Heusler HfNi2Ga; PET-OMAD-S (machine-learned potential); isotropic shear modulus μ (Hill approximation): 35.95 GPa; modulus of elasticity (Hill average): 100.4 GPa; elastic stiffness constant C11: 196.7 GPa; elastic stiffness constant C12: 144.5 GPa; elastic stiffness constant C44: 44.53 GPa; νH: 0.397
3R-copper indium oxide, at 1.5 GPa; PBEsol; isotropic shear modulus μ (Hill approximation): 36.66 GPa; modulus of elasticity (Hill average): 101.3 GPa; elastic stiffness constant C11: 186.3 GPa; elastic stiffness constant C12: 83.31 GPa; elastic stiffness constant C13: 116.9 GPa
Cu2 Mg1 (P6/mmm), on the lattice of LaCu2; PET-OMat-S (machine-learned potential); isotropic shear modulus μ (Hill approximation): 8.07 GPa; modulus of elasticity (Hill average): 21.18 GPa; elastic stiffness constant C11: 50.94 GPa; elastic stiffness constant C12: 34.77 GPa; elastic stiffness constant C13: 11.51 GPa; elastic stiffness constant C33: 12.11 GPa [measured: unstrained Cu2 Mg1 (Fd-3m): shear modulus 36 GPa (Voigt average from measured stiffnesses)]
CsAu (Pm-3m), +0.8% biaxial strain in the (110) plane; PBEsol; isotropic shear modulus μ (Hill approximation): 8.00 GPa; modulus of elasticity (Hill average): 20.24 GPa; E_strained − E_unstrained: 0.330 meV atom⁻¹; mean biaxial stress (tension positive): 0.197 GPa; νH: 0.265
Sb2 Sc1 Y1 (P4/mmm); PET-OMAD-S (machine-learned potential); isotropic shear modulus μ (Hill approximation): 34.98 GPa; modulus of elasticity (Hill average): 88.92 GPa; max. Γ phonon freq. (computed cell): 194.6 cm⁻¹; enthalpy of mixing ΔH_mix from the Fm-3m end members YSb and ScSb: 33.82 meV atom⁻¹; νH: 0.271; speed of sound (longitudinal, polycrystalline): 4.353 km/s
wurtzite ZnS (P63mc), started as wurtzite; PBEsol; isotropic shear modulus μ (Hill approximation): 33.78 GPa; modulus of elasticity (Hill average): 88.66 GPa; energy relative to zinc blende: 2.74 meV atom⁻¹; νH: 0.312; speed of sound (longitudinal, polycrystalline): 5.426 km/s [measured: shear modulus 33.3 GPa (single crystal), Young's modulus 87.3 GPa (single crystal), Poisson's ratio 0.31 (single crystal); ZnS (sphalerite, F-43m): longitudinal speed of sound 5.38 km/s]
Si (silicon), at 4 GPa; PBE; isotropic shear modulus μ (Hill approximation): 64.04 GPa; modulus of elasticity (Hill average): 159.8 GPa; elastic stiffness constant C11: 170.0 GPa; elastic stiffness constant C12: 73.50 GPa; elastic stiffness constant C44: 77.39 GPa [measured: Si (A4 (diamond), Fd-3m) at ambient pressure: C44 79 GPa (single crystal); Si (Fd-3m) at ambient pressure: shear modulus 65 GPa, Young's modulus 169 GPa (along cantilever length), C11 165.7 GPa (single crystal, 293 K, ultrasonic), C12 63.5 GPa (single crystal, fitted to measured unstressed surface wave velocities, acoustic microscopy SAW velocities)]
C15 LaRh2; PET-MAD-S 1.6 (machine-learned potential); isotropic shear modulus μ (Hill approximation): 43.44 GPa; modulus of elasticity (Hill average): 117.7 GPa; elastic stiffness constant C11: 171.3 GPa; elastic stiffness constant C12: 116.5 GPa; elastic stiffness constant C44: 59.16 GPa; νH: 0.354
Ga2 In1 Sb3 (I-4m2); PBEsol; isotropic shear modulus μ (Hill approximation): 25.85 GPa; modulus of elasticity (Hill average): 65.79 GPa; elastic stiffness constant C11: 86.05 GPa; elastic stiffness constant C12: 21.88 GPa; elastic stiffness constant C13: 36.11 GPa; elastic stiffness constant C33: 73.19 GPa
S1 Se1 Zn2 (P-4m2), +4.5% biaxial strain in the (001) plane; PBEsol; isotropic shear modulus μ (Hill approximation): 30.08 GPa; modulus of elasticity (Hill average): 77.68 GPa; elastic stiffness constant C11: 110.0 GPa; elastic stiffness constant C12: 31.09 GPa; elastic stiffness constant C13: 51.68 GPa
B2NP (I-42d); SevenNet-0 (machine-learned potential); isotropic shear modulus μ (Hill approximation): 81.75 GPa; modulus of elasticity (Hill average): 211.3 GPa; elastic stiffness constant C11: 263.1 GPa; elastic stiffness constant C12: 147.5 GPa; elastic stiffness constant C13: 118.2 GPa; elastic stiffness constant C33: 239.3 GPa
AlSb (aluminum antimonide), +3% biaxial strain in the (001) plane; PBEsol; isotropic shear modulus μ (Hill approximation): 28.36 GPa; modulus of elasticity (Hill average): 70.83 GPa; E_strained − E_unstrained: 12.59 meV atom⁻¹; mean biaxial stress (tension positive): 2.204 GPa; νH: 0.249 [measured: unstrained AlSb (F-43m): shear modulus 32.5 GPa (isotropic average), Poisson's ratio 0.268 (isotropic average of measured elastic constants); unstrained AlSb (zincblende, F-43m): Young's modulus 79.4 GPa (isotropic polycrystal average)]
LaYNb2O8 (C2); PBEsol; isotropic shear modulus μ (Hill approximation): 61.26 GPa; modulus of elasticity (Hill average): 160.7 GPa; max. Γ phonon freq. (computed cell): 793.8 cm⁻¹; enthalpy of mixing ΔH_mix from the C2/c end members LaNbO4 and YNbO4: 11.38 meV atom⁻¹; νH: 0.312; speed of sound (longitudinal, polycrystalline): 6.189 km/s
Al1 Cu3 O6 Rh2 (C2/m); PET-OMAD-S (machine-learned potential); isotropic shear modulus μ (Hill approximation): 56.22 GPa; modulus of elasticity (Hill average): 152.5 GPa; max. Γ phonon freq. (computed cell): 694.7 cm⁻¹; enthalpy of mixing ΔH_mix from the R-3m end members CuRhO2 and CuAlO2: 9.390 meV atom⁻¹; νH: 0.356; speed of sound (longitudinal, polycrystalline): 6.204 km/s
MgGeN2 (magnesium germanium nitride) (P3m1); LDA; isotropic shear modulus μ (Hill approximation): 70.81 GPa; modulus of elasticity (Hill average): 181.6 GPa; elastic stiffness constant C11: 248.9 GPa; elastic stiffness constant C12: 99.04 GPa; elastic stiffness constant C13: 67.27 GPa
Cd2 Hg1 S2 Se1 (I-4m2); Stillinger-Weber (force field); isotropic shear modulus μ (Hill approximation): 31.90 GPa; modulus of elasticity (Hill average): 81.41 GPa; elastic stiffness constant C11: 106.0 GPa; elastic stiffness constant C12: 31.78 GPa; elastic stiffness constant C13: 43.74 GPa; elastic stiffness constant C33: 95.05 GPa